Computed values

GGA-PBE predicts that Al1 Au1 Co1 in P3m1, no. 156 has a density of states within about 0.2 eV of the Fermi level of 0.699 states/eV per atom, a mean Fermi velocity of 3.356 10⁵ m/s, a spin polarisation near the Fermi level of -36.17 % and a largest spin moment on one atom of 0.962 μB.
LDA gives NiAs-type MoN in P63/mmc (+0.5% uniaxial strain along [0001]) a density of states within about 0.2 eV of the Fermi level of 0.796 states/eV per atom and a mean Fermi velocity of 3.648 10⁵ m/s.
GGA-PBE gives L12 NbRu3 a density of states within about 0.2 eV of the Fermi level of 1.152 states/eV per atom and a mean Fermi velocity of 4.762 10⁵ m/s.
rev-vdW-DF2 gives LaAg2 in P6/mmm a density of states within about 0.2 eV of the Fermi level of 0.908 states/eV per atom and a mean Fermi velocity of 4.188 10⁵ m/s.
revPBE predicts that T′-lanthanum cuprate in I4/mmm, no. 139 (at a pressure of 2 GPa) (remark: doubtful) has a density of states within about 0.2 eV of the Fermi level of 0.153 states/eV per atom.
PBE+D3(BJ) gives RhSe2 (rhodium diselenide) in P6_3/mmc, no. 194 a density of states within about 0.2 eV of the Fermi level of 0.748 states/eV per atom and an energy relative to the pyrite structure of 296.1 meV/atom.
LDA gives HfSi (hafnium monosilicide) in P6_3/mmc, no. 194 (remark: doubtful) a density of states within about 0.2 eV of the Fermi level of 0.274 states/eV per atom and a mean Fermi velocity of 5.048 10⁵ m/s.
Measurements on unstrained La2Co3 (Cmce) find an ordered moment of 0.35 μB (powder, for Co, neutron diffraction). r2SCAN+rVV10 gives La2Co3 in Cmce (+1.6% uniaxial strain along [001]) a density of states within about 0.2 eV of the Fermi level of 0.878 states/eV per atom, a spin polarisation near the Fermi level of -29.03 % and a largest spin moment on one atom of 1.289 μB.